First-principles data

Calculations on VNi5 [C2/m] (ε_[001] = +1%, uniaxial) with r²SCAN yield an a of 7.901 Å, a unit-cell parameter b of 3.432 Å, a cell length c of 5.027 Å, a calculated density of 8.881 g/cc, an average nearest-neighbor distance of 2.445 Å and a shortest Ni–X distance (X in the first shell) of 2.445 Å. With r2SCAN+D3(BJ), we obtain for 1T-PdSe2 (at 4 GPa) an a of 3.714 Å, a cell length c of 4.695 Å, a calculated density of 7.827 g/cc, an average nearest-neighbor distance of 2.504 Å, a shortest Pd–X distance (X in the first shell) of 2.504 Å and a d_max from Pd to its first coordination shell of 2.504 Å. Experimentally, PdSe2 (distorted pyrite-type orthorhombic, Pbca) at ambient pressure has a density of 6.77 g/cm³. Calculations on Al4SiC4 [P63mc] with HSE yield an a of 3.270 Å, a cell length c of 21.67 Å, a calculated density of 3.046 g/cc, an average nearest-neighbor distance of 1.935 Å, a shortest C–X distance (X in the first shell) of 1.859 Å and a d_max from C to its first coordination shell of 2.143 Å. Measurements on it find a = 3.281, c = 21.67 Å (hexagonal, XRD) and a density of 3.03 g/cm³ (hexagonal). With r²SCAN, we obtain for Sr2IrNi2 [Immm] an a of 4.306 Å, a unit-cell parameter b of 5.162 Å, a cell length c of 9.376 Å, a calculated density of 7.726 g/cc and an average nearest-neighbor distance of 2.699 Å. Calculations on rutile MgF2 with GGA-PBEsol yield an a of 4.625 Å, a cell length c of 3.055 Å, a calculated density of 3.166 g/cc and an average nearest-neighbor distance of 1.984 Å. In experiments on it, a = 4.623, c = 3.052 Å (rutile, single crystal, 298 K, single-crystal X-ray diffraction) and the density is 3.15 g/cm³ (sellaite, given as specific gravity). With r²SCAN, we obtain for V2Ni4Al3Ga3 [I4/mmm] an a of 3.851 Å, a cell length c of 20.23 Å, a calculated density of 6.938 g/cc and an average nearest-neighbor distance of 2.516 Å. Calculations on Mg2Hg2ZnS5 [R3m] with HSE yield an a of 4.045 Å, a cell length c of 49.58 Å, a calculated density of 4.788 g/cc, an average nearest-neighbor distance of 2.455 Å, a shortest Mg–X distance (X in the first shell) of 2.449 Å and a d_max from Mg to its first coordination shell of 2.458 Å. With r²SCAN, we obtain for BeO [F-43m] an a of 3.801 Å, a calculated density of 3.024 g/cc, an average nearest-neighbor distance of 1.646 Å, a shortest O–X distance (X in the first shell) of 1.646 Å and a d_max from O to its first coordination shell of 1.646 Å. Experimentally, BeO (P63mc) has a density of 3.03 g/cm³ (293 K). With r²SCAN, we obtain for TaPd [P4/nmm] an a of 3.288 Å, a cell length c of 6.065 Å, a calculated density of 14.56 g/cc, an average nearest-neighbor distance of 2.695 Å, a shortest Ta–X distance (X in the first shell) of 2.695 Å and a d_max from Ta to its first coordination shell of 3.288 Å. With r²SCAN, we obtain for Mg2RuGa3 [R-3m] an a of 5.235 Å, a cell length c of 12.43 Å, a calculated density of 6.062 g/cc, an average nearest-neighbor distance of 2.688 Å and a mean separation ⟨d⟩ between gallium and its 12 closest neighbors of 2.816 Å. With r²SCAN, we obtain for β-NaFeO2-type ZnGeN2 (ε_biax = +0.75% in the (001) plane) an a of 5.487 Å, a unit-cell parameter b of 6.473 Å, a cell length c of 5.169 Å, a calculated density of 6.006 g/cc, an average nearest-neighbor distance of 1.905 Å and a shortest Ge–X distance (X in the first shell) of 1.858 Å. As measured, ZnGeN2 (Pna21) has a = 5.45 Å (powder, neutron diffraction, on the paper's own axes). Calculations on YZr3Al8 [P3m1] with r²SCAN yield an a of 5.325 Å, a cell length c of 8.894 Å, a calculated density of 4.397 g/cc and an average nearest-neighbor distance of 2.793 Å.